Computed values

At the HSE06 level, ZrTaV2Ge2 in P4mm (remark: without LO-TO splitting) shows a highest phonon wavenumber at q = 0 (without LO–TO splitting) of 347 cm-1.
According to r2SCAN+D3(BJ), YHBr2 in P6_3/mmc ((0001) in-plane biaxial strain of -1.2%) (remark: without LO-TO splitting) has a highest phonon wavenumber at q = 0 (without LO–TO splitting) of 1179 cm-1.
According to r²SCAN, ordered Mg0.5Hg0.5S in R3m (under 3 GPa) (remark: without LO-TO splitting) has a highest phonon wavenumber at q = 0 (without LO–TO splitting) of 359 cm-1.
According to r²SCAN, CaNb2O6 in C2/m (remark: without LO-TO splitting) has a highest phonon wavenumber at q = 0 (without LO–TO splitting) of 862 cm-1. In experiments on CaNb2O6 (Pbcn), the highest zone-centre phonon is 904 cm⁻¹ (powder, FT-Raman at room temperature).